Simulation summary

| formula | symmetry | case | functional | remark | result | experiment |
|---|---|---|---|---|---|---|
| Ba2AgSi | - | (11-20) film, about 9 Å thick (on the ordered crystal's own axes), with Cu for the outermost Ag | DFT-PBEsol | - | magnetic moment 0.02 μB per atom | - |
| SrAgCu2Sb2 | P-3m1 | Ga substituting for Sb, 1 in 8 | DFT-PBEsol | - | ΔE_sub 0.43 eV | - |
| Y3PdZn3Si2 (yttrium palladium zinc silicide) | P-62m | - | HLE17 | - | calculated band gap 0.00 eV | - |
| Ga3Al2P4Sb | Imm2 | (010) surface, 7.9 Å film | DFT-r2SCAN | - | mean nearest-neighbour distance 2.368 angstrom; slab thickness between the outermost nuclei 6.977 angstrom; shortest interatomic distance 2.322 angstrom | - |
| intermetallic TaCo3 (100) | I4/mmm | film thickness 3.6 Å | DFT-PBEsol | - | E_surf 3.11 J m⁻² | - |
| ferroelectric orthorhombic ZrO2 (110) | - | film thickness 3.6 Å | DFT-HSE06 | - | calculated band gap 4.96 eV | bulk ZrO2 (P21/c): band gap = 5.5 eV |
| MnPdO4 (manganese palladium oxide) | C2/m | - | LDA+U | not the ground state | largest local spin magnetic moment μ_spin 3.090 Bohr magnetons | - |
| Fr2ZnTe2 | C2/c | As substituting for Te, 1 in 12 | DFT-r2SCAN | - | calculated largest spacing between adjacent energy levels near the Fermi level 1.278 eV; calculated energy gap between occupied and unoccupied states 0.692 eV | - |
| KNa2AcI6 | R3 | neutral I interstitial, 30-atom cell | DFT-HSE06 | - | calculated largest spacing between adjacent energy levels near the Fermi level 3.869 eV; calculated energy gap between occupied and unoccupied states 0.461 eV; total magnetic moment per cell 1 Bohr magnetons; largest local spin magnetic moment μ_spin 0.420 Bohr magnetons | - |
| Ga3In3N5As | Cm | - | DFT-r2SCAN | - | mean density of states in a window of roughly ±0.4 eV centred on E_F 0.069 states/eV per atom | - |
| Ba3Zn2P4 (barium zinc phosphide) | C2/m | (010) facet, film thickness 6.5 Å | DFT-r2SCAN | - | mean nearest-neighbour distance 2.568 angstrom; slab thickness between the outermost nuclei 4.591 angstrom; shortest interatomic distance 2.094 angstrom | - |
| ScCuSe2 | P2/m | - | DFT-PBEsol | - | cell parameter a 6.234 angstrom; unit-cell parameter b 3.862 angstrom; unit cell dimension c 6.649 angstrom | - |